Crystal; Space group; System; measured; Functional; Remark; Result
CdZnTe2; P3m1; neutral Te-on-Zn antisite, 36-atom cell; -; HSE06; -; "calculated widest gap near the Fermi level 1.439 eV; calculated gap between filled and empty levels 1.439 eV"
Ga3ZnTi12; P4/mmm; In_Ga defect (site 2 of 2), substitution level 1/6; -; HSE06; -; substitution energy 0.88 eV
Al2NiPt; Fm-3m; (110) slab, 4.2 Å thin film; -; PBEsol; -; surface energy 1.59 J/m2
ZnCdMgSe3; Cm; neutral V_Se defect (next to 2 Cd, 1 Mg and 1 Zn), 36-atom simulation cell, with respect to the elemental phases; -; r²SCAN-L; doubtful: it includes the strain energy of another functional's geometry; formation energy 2.95 eV
Zn2Au10Sr; P-1; -; -; HISS; -; density of states within about 0.4 eV of the Fermi level 0.238 states/eV per atom
AuLaAs; P6_3/mmc; (11-20) slab, 8.8 Å thin film; -; HSE06; -; calculated band gap 0.00 eV
SrGe2I3Br3; Cm; -; -; HSE06; -; calculated band gap 3.10 eV
InGa4PN3Sb; Cm; -; -; optPBE-vdW; -; calculated band gap 0.00 eV
W4NbCN4; P3m1; O_N defect (site 2 of 4), substitution level 1/16; -; PBEsol; -; density of states within about 0.4 eV of the Fermi level 0.321 states/eV per atom
Pd4PtNb; Cmmm; -; -; vdW-DF2; -; volume 17.2 Å³/atom
Cd2Zn6SeTe7; Pmm2; -; -; HSE06; doubtful; "extinction coefficient at 589 nm 0.124; extinction coefficient at 193 nm 2.093"
BiLi2NaBr6; R3; neutral V_Na defect, 40-atom simulation cell, with respect to the elemental phases; -; HSE06; doubtful: it includes the strain energy of another functional's geometry; formation energy 4.61 eV
NiI3; R-3; two-dimensional structure, 2L; -; r²SCAN+rVV10; -; "spin polarisation near the Fermi level 86.24 %; largest spin moment on one atom 1.161 μB"
Mo4TaTi; Cmmm; (100) slab, 4.4 Å thin film; -; r²SCAN+SOC; doubtful: it includes the strain energy of another functional's geometry; surface energy 2.89 J/m2
Sr2AuBi; Fm-3m; (110) surface, 13.9 Å film; -; HSE06; -; electron affinity 2.94 eV
USiSe; I4/mmm; (100) slab, 7.7 Å thin film; -; PBEsol; -; magnetic moment 0.61 μB/atom
BiSr3O6; R-3; neutral V_Sr defect, 40-atom simulation cell, with respect to the elemental phases; -; r2SCAN; -; formation energy 10.51 eV
Mn2PAs; Pmn2_1; (100) slab, 9.7 Å thin film; -; r2SCAN; -; work function 4.50 eV
Y3Si4; Cmcm; -; -; PBEsol; -; "lattice constant a 3.937 Å; lattice constant b 10.42 Å; lattice constant c 13.53 Å"
Sc8SiAs3Te4; R-3m; neutral As_Sc defect (next to 3 As and 3 Te), 32-atom simulation cell, with respect to the elemental phases; -; HSE06; doubtful: it includes the strain energy of another functional's geometry; formation energy 3.63 eV
BiAgBaS3; P2_1/m; (100) slab, 8.2 Å thin film; -; HSE12; -; ionization potential 5.55 eV
PtN2; Pa-3; Sn substituting for Pt, 1 in 8; -; r2SCAN; -; "lattice constant a 4.856 Å; mean distance from the doped site to its 6 nearest neighbours 2.157 Å; change in volume per atom 2.258 %"
SnAl4Pt3La2; P-4m2; Pb_Sn defect, substitution level 1/4; -; PBEsol; -; density of states within about 0.4 eV of the Fermi level 0.597 states/eV per atom
Hf3TaNi2; Fmm2; (110) surface, 4.4 Å film; -; HSE06; -; calculated band gap 0.00 eV
Ni2La2O5; P4_2/m; -; -; r²SCAN+rVV10; doubtful; hole mass (harmonic mean over directions) 7.481 m_e
Ag2SiSe3; Cmc21; -; -; PET-OMAD-S (machine-learned potential); -; volume 23.9 Å³/atom
Pt2VMoSe8; P2; -; -; MS2; doubtful; magnetic moment 0.07 μB/atom
Ba2Se3S; P1; N_S defect, x_N = 25%; -; PBEsol+SOC; -; "net spin moment of the cell 0.997 μB; largest spin moment on one atom 0.437 μB; largest orbital moment on one atom, in size 0.007 μB"
ZrTaSi; P4/nmm; (100) surface, 9.5 Å film; -; optB88-vdW; -; work function 4.26 eV
M-yttrium orthotantalate; -; Cu_Ta defect, x_Cu = 12.5%; undoped YTaO4 (C2/c): band gap = 5.0 eV (transmittance); HSE06; doubtful: a hybrid seldom loses a moment, so this one has probably kept a false state from its start; "calculated widest gap near the Fermi level 2.679 eV; calculated gap between filled and empty levels 1.825 eV; net spin moment of the cell 0.000 μB; largest spin moment on one atom 1.014 μB"
GaIn4P4As; I-4m2; (100) slab, 8.2 Å thin film; -; HSE06; -; electron affinity 3.75 eV
PdIr4Nb5; P4/mmm; (110) slab, 6.0 Å thin film; -; LDA; -; density of states within about 0.2 eV of the Fermi level 0.965 states/eV per atom